Compound; Symmetry; System; Functional; Mean atomic volume [A^3/atom]; measured
ZrMoSe3Te; P3m1; pressure: 1 GPa; DFT (LDA); 21; -
AgHg2InTeSe3; Cm; -; DFT-PBEsol; 29; -
Ruddlesden-Popper Ba2SnO4; -; -; rigid-ion Morse (force field); 16; volume = 16.17 Å³/atom (diffraction)
InAlPAs; R3m; +3% biaxial strain in the (0001) plane; DFT-r2SCAN; 25; -
Nb3CuAu2Zn6; Cmmm; uniaxially strained by -1.2% along [010]; vdW-DF2; 17; -
MgZr2Al; P4/mmm; -; DFT-PBEsol; 20; -
Au2CdSiTe4; I-42m; -; r²SCAN+D3(BJ); 30; -
wurtzite AlP; P63mc; at 1 GPa; DFT-r2SCAN; 20; -